Within PBE, PtTe2 (No. 164) is found to have an enthalpy of formation of -0.4 eV/atom. Measurements on it find a formation enthalpy of -14 kcal/mol (298 K). GaAlS3 (No. 161) was studied in PW91, where its V/N equals 18 Å3/atom. Sb_Te (site 4 of 5) in W4Se3Te5 (No. 6) (20% Sb) was studied in PBE+D3(BJ) (remark: doubtful), where its length of lattice vector c equals 13.25 angstrom. The (11-20) face of Ag3Pd (No. 187) (7.0 Å film) was studied in MACE-MPA-0 (machine-learned potential), where its specific surface energy equals 1.0 J/m². Within PBEsol, the (001) face of Cu6Ag (No. 12) (17.2 Å film) is found to have a work function of 4.4 eV. The (001) face of CrSi (No. 198) (6.8 Å film) was studied in PBEsol (remark: doubtful), where its average nearest-neighbor distance equals 2.302 angstrom, its separation of the film's two opposite outermost atomic planes equals 5.399 angstrom and its closest atom–atom distance equals 2.191 angstrom. Within PBEsol, the (11-20) face of NiCoSi4 (No. 166) (5.7 Å film) is found to have a work function of 4.9 eV. The (010) face of AuCuTe (No. 63) (4.4 Å film) was studied in MACE-MPA-0 (machine-learned potential), where its specific surface energy equals 0.2 J/m². Within SevenNet-0 (machine-learned potential), CdMg3O4 (No. 156) (remark: doubtful: the cell and its end members may not have kept one structure) is found to have an E_mix (ref. CdO and MgO, both P63mc) of 27.40 meV/atom. Within PBE, RuSrO3 (No. 74) is found to have a density of electronic states g(E) within roughly 0.4 eV on either side of the Fermi level of 0.474 states/eV per atom, a spin polarization near EF of -35.35 % and a maximum local spin moment of 1.360 Bohr magnetons. Experiment gives RuSrO3 (Pnma) an ordered moment of 1.4 μB (for Ru, neutron powder diffraction). Within LDA, Sc_Zr (site 1 of 2) in NbTaZr2N4 (No. 25) (12.5% Sc) is found to have a density of electronic states g(E) within roughly 0.4 eV on either side of the Fermi level of 0.348 states/eV per atom. Within PBE, the (001) surface of InAlO3 (C2/m) (5.9 Å film) is found to have an average nearest-neighbor distance of 1.845 angstrom, a separation of the film's two opposite outermost atomic planes of 4.714 angstrom and a closest atom–atom distance of 1.758 angstrom.